Computed values

Co3IrSi4 (R3, no. 146), +2% [0001] uniaxial strain, lateral dimensions fixed
functional: r²SCAN
remark: without LO-TO splitting
top zone-centre optical mode: 415 cm-1

V2Rh3Sn2As (Pbam)
functional: GGA-PBE
average volume per atom: 16.0 A^3/atom

ordered TaSi0.5Ge1.5 (Amm2, no. 38)
functional: GGA-PBE
average volume per atom: 16.0 A^3/atom

WMo2Si6 (C222), +1% biaxial strain in the (010) plane, other dimensions held
functional: GGA-PBEsol
E_strain: 4.523 meV/atom
mean in-plane stress (negative in compression): 5.494 GPa

GeHfO4 (I41/a, no. 88)
functional: GGA-PBE
remark: doubtful
enthalpy of formation: -2.54 eV atom⁻¹

Mg2Cd4Se3Te3 (P3m1), -2.4% uniaxial strain along [11-20]
functional: MACE-MPA-0+D3(BJ) (machine-learned potential)
average volume per atom: 30.9 A^3/atom

Au (Fm-3m)
functional: GGA-PBE
B0: 139 GPa
measured: bulk modulus = 173 GPa (fcc)

MoSSe, sheet, +2.4% uniaxial strain along a shortest lattice vector
functional: PET-OMAD-S (machine-learned potential)
remark: without LO-TO splitting
top zone-centre optical mode: 428 cm-1

Al5As3InP3 (Cm, no. 8)
functional: PET-MAD-S 1.6 (machine-learned potential)
B0: 70 GPa

HfN3RuZr (P21/m, no. 11), at the lattice parameters of HfZrNbN3
functional: GGA-PBEsol
remark: doubtful
DOS within ~0.4 eV of EF: 0.372 states/eV per atom

AlB3P4 (P-43m, no. 215), uniaxially strained by +3% along [111]
functional: MS2
calculated minimum direct band gap: 1.149 eV

HfN (P63mc)
functional: TPSS
average volume per atom: 14.7 A^3/atom
measured: HfN (Fm-3m): volume = 11.53 Å³/atom (diffraction)

Ge7Sn5 (P3, no. 143)
functional: GGA-PBE
enthalpy of formation: 0.06 eV atom⁻¹

CaO6SrTi2 (Amm2, no. 38), (001) biaxial strain, ε = -1%
functional: r²SCAN
lattice parameter along the a axis: 7.657 angstrom
lattice parameter b: 5.441 angstrom
unit-cell edge length c: 5.582 angstrom
theoretical density: 4.562 g/cc
avg. NN distance rNN: 2.009 angstrom
min. Ti–1NN distance: 1.857 angstrom

Lu3Mn2Pb2Ge (Cmcm)
functional: GGA-PBE
lattice parameter along the a axis: 4.349 angstrom
lattice parameter b: 11.00 angstrom
unit-cell edge length c: 14.97 angstrom

O6Pb2RuSn (P4/mmm, no. 123)
functional: LDA
theoretical density: 9.832 g/cc
avg. NN distance rNN: 2.122 angstrom
lattice parameter along the a axis: 3.910 angstrom
unit-cell edge length c: 8.068 angstrom
⟨d⟩ from the Ru site to its 6 NNs: 1.963 angstrom

Bi2GaTl (P4/mmm, no. 123)
functional: GGA-PBEsol
theoretical density: 10.39 g/cc
avg. NN distance rNN: 3.332 angstrom
lattice parameter along the a axis: 4.712 angstrom
unit-cell edge length c: 4.980 angstrom
⟨d⟩ from the Ga site to its 12 NNs: 3.396 angstrom

GeMgO4Sn2, nanosheet
functional: HSE06@PBE
remark: doubtful
valence band maximum below the vacuum level: 5.28 eV

NbS2Cl2 (C2/m), -2.4% uniaxial strain along [100]
functional: HSE06@PBE
calculated band gap Eg: 2.31 eV
measured: unstrained NbS2Cl2 (C2/m): band gap = 1.89 eV (single crystal, 298 K, indirect, optical absorption)

2H-Se2W, (0001) biaxial strain, ε = +1%
functional: GFN1-xTB (tight binding)
average volume per atom: 19.2 A^3/atom
measured: unstrained Se2W (P63/mmc): volume = 20.26 Å³/atom (diffraction)

Ga5AlN6 (R3), -1.6% biaxial strain in the (0001) plane
functional: r²SCAN
average volume per atom: 11.0 A^3/atom

La2HfN2S2 (P-6m2)
functional: GGA-PBE
calculated band gap Eg: 0.22 eV

Al2NP (P3m1, no. 156), (0001) biaxial strain, ε = +0.75%
functional: r²SCAN
average volume per atom: 15.2 A^3/atom

Cr2O4Zn (I41/amd, no. 141), (001) biaxial strain, ε = +0.75%
functional: GGA-PBEsol
magnetic moment: 0.00 Bohr magnetons per atom